Computed values

We ran mBJ on PbHf₃O₄H₆ [Fm3̄m, #225] (pressure: 12 GPa) and found that its calculated band-gap energy is 2.7 eV.
We ran DFT (LDA) on Sr₂Zr₂Ni₃O₈ [I4/mmm, #139] and found that its calculated band-gap energy is 0.0 eV.
We ran DFT (LDA) on a sheet of Pb2SSe (+1% uniaxial strain in its plane, at right angles to a shortest lattice vector) (remark: doubtful) and found that its IP is 4.7 eV.
We ran DFT-r2SCAN on a freestanding sheet of TiSnS₄ (biaxial strain ε∥ = -2.4%) and found that its EA is 6.4 eV.
We ran LAK on ordered Mg₀.₂₅Hg₀.₇₅S [Pm, #6] (remark: doubtful: it includes the strain energy of another functional's geometry) and found that its formation energy from the elements is -0.5 eV per atom.
When ordered Sr₀.₅Ca₀.₅ZrO₃ [P4/mmm, #123] is calculated with DFT-PBEsol, the electron effective mass m* is 0.49 m0.
We ran DFT-PBEsol on LiGaO2 [Pna21] (-1.5% uniaxial strain along [010]) and found that its longest O–X distance (X = first-shell neighbor) is 1.979 Å and its avg. transverse strain εT is 0.430 %.
We ran mBJ on InGaAl2S6 [R3] and found that its calculated band-gap energy is 2.4 eV.
We ran PBE+D4 on a freestanding sheet of gallium(II) sulfide (GaS) (uniaxial ΔL/L0 = +3% along the in-plane direction orthogonal to a shortest lattice vector) and found that its EA is 4.0 eV.
We ran DFT-PBE on ordered PbS₀.₈Se₀.₂ [R3̄m, #166] (+1.6% strain along the [11̄00] axis, no transverse cell relaxation) and found that its energy relative to the unstrained structure is 1.817 meV per atom and its longitudinal stress in uniaxial tension (+) or compression (−) is 1.352 GPa.
When beta-quartz silica ((0001) biaxial strain, ε = -2%) is calculated with PET-OMat-S (machine-learned potential), the cell volume per atom is 14 A^3/atom. Experimentally, unstrained SiO2 (P6222) has a volume of 13.23 Å³/atom (diffraction).
When RuCoPtAg [Pmmm] (at 1.5 GPa) is calculated with MACE-MPA-0 (machine-learned potential), the cell volume per atom is 14 A^3/atom.
When TiSe₂O₆ [P2₁/c, #14] ((100) biaxial strain, ε = -3%) is calculated with DFT-PBE, the longest Ti–X distance (X = first-shell neighbor) is 1.992 Å and the ε⊥ (normal to the (100) plane) is 1.482 %.
We ran PBE+D3(BJ) on CuCoS₂ [P6̄m2, #187] and found that its calculated band-gap energy is 0.0 eV.
When a sheet of NbS2 (-1.5% biaxial strain in its plane) is calculated with DFT-r2SCAN, the near-Fermi-level density of states (DOS, window half-width ≈ 0.2 eV) is 0.550 states/eV per atom.
We ran DFT-PBE on MnFe2Pd4Ni5 [Pmm2] (+2% biaxial strain in the (001) plane, other dimensions held) and found that its magnetic moment per atom is 1.2 μB per atom.
When Rb₂MgNiF₆ [R3̄m, #166] is calculated with PBE+U, the unit cell dimension a is 5.961 Å and the c is 29.32 Å.
We ran DFT-PBE on BiTaSe4 [Cm] and found that its near-Fermi-level density of states (DOS, window half-width ≈ 0.2 eV) is 0.290 states/eV per atom.
We ran DFT-PBE on TaV [Cmmm] and found that its unit cell dimension a is 3.220 Å, its unit cell dimension b is 4.601 Å, its c is 4.340 Å, its theoretical density is 11.98 g/cc and its average distance from each atom to its closest neighbor is 2.702 Å.
When Bi₂SbGaTe₆ [Cm, #8] ((100) biaxial strain, ε = -0.75%) is calculated with rev-vdW-DF2, the unit cell dimension a is 20.68 Å, the unit cell dimension b is 4.255 Å, the c is 7.433 Å, the theoretical density is 7.056 g/cc, the average distance from each atom to its closest neighbor is 2.953 Å and the minimum first-shell coordination distance d_min of Sb is 2.966 Å.
When SnCO4 [I-4] is calculated with PBE+D3 (remark: doubtful), the harmonic mean of the directional hole effective masses is 3.280 m0.
We ran optB88-vdW on Ga₃B₃N₅Sb [P3m1, #156] and found that its near-Fermi-level density of states (DOS, window half-width ≈ 0.4 eV) is 0.073 states/eV per atom.
We ran revPBE+U on layered perovskite potassium tetrafluoronickelate(II) and found that its magnetic moment per atom is 0.0 μB per atom.
We ran PET-OMat-S (machine-learned potential) on TiVO₄ [P4̄2₁m, #113] (uniaxial strain ∥ [001]: -3%) and found that its energy relative to the unstrained structure is 8.556 meV per atom and its longitudinal stress in uniaxial tension (+) or compression (−) is -8.973 GPa.